Calculated properties

trigonal Bi2Mg2Cd (#164); DFT-LDA (remark: without LO-TO splitting); highest zone-center phonon frequency 215 cm⁻¹
tetragonal LiKSe (#129), +0.8% uniaxial strain along [100]; PBE+D4 (remark: without LO-TO splitting); highest zone-center phonon frequency 367 cm⁻¹
1H-AlCaSi, +1% biaxial strain in the (0001) plane; DFT (PBE) (remark: without LO-TO splitting); highest zone-center phonon frequency 427 cm⁻¹
cubic LiI (lithium iodide) (#225), at 3 GPa; DFT (r2SCAN) (remark: without LO-TO splitting); highest zone-center phonon frequency 195 cm⁻¹ [experimental value: LiI (Fm-3m): highest zone-centre phonon 144 cm⁻¹ (film, far-infrared transmission)]
Sc2PtCdZn2 (Amm2); PET-OMAD-S (machine-learned potential) (remark: without LO-TO splitting); highest zone-center phonon frequency 289 cm⁻¹
Ga3PBiSb (P3m1); DFT (PBE) (remark: without LO-TO splitting); highest zone-center phonon frequency 319 cm⁻¹
HfS2 (hafnium disulfide), 2D form; DFT (PBE) (remark: without LO-TO splitting); highest zone-center phonon frequency 316 cm⁻¹
NaCl-type lutetium bismuthide, +1.6% uniaxial strain along [111]; DFT (PBEsol) (remark: without LO-TO splitting); highest zone-center phonon frequency 121 cm⁻¹
In2GaAlO6 (R3); DFT (PBEsol) (remark: without LO-TO splitting); highest zone-center phonon frequency 650 cm⁻¹
rhombohedral Al7PAs5Sb (#160); PET-OMAD-S (machine-learned potential) (remark: without LO-TO splitting); highest zone-center phonon frequency 432 cm⁻¹
trigonal ordered W0.5Mo0.5SeTe (#156); MACE-MPA-0+D3(BJ) (machine-learned potential) (remark: without LO-TO splitting); highest zone-center phonon frequency 310 cm⁻¹
trigonal LaYO3 (lanthanum yttrium oxide) (#156); DFT-LDA (remark: without LO-TO splitting); highest zone-center phonon frequency 512 cm⁻¹
LuYCl6, 2D form, +3% biaxial strain in its plane; DFT (r2SCAN) (remark: without LO-TO splitting); highest zone-center phonon frequency 282 cm⁻¹
trigonal TiTlCsBr6 (#156); DFT (PBE) (remark: without LO-TO splitting); highest zone-center phonon frequency 246 cm⁻¹
Hg3S2Se (R3); PET-MAD-S 1.6+D3(BJ) (machine-learned potential) (remark: without LO-TO splitting); highest zone-center phonon frequency 273 cm⁻¹
InVN2Cl2 (Cm); PET-MAD-S 1.6+D3(BJ) (machine-learned potential) (remark: without LO-TO splitting); highest zone-center phonon frequency 856 cm⁻¹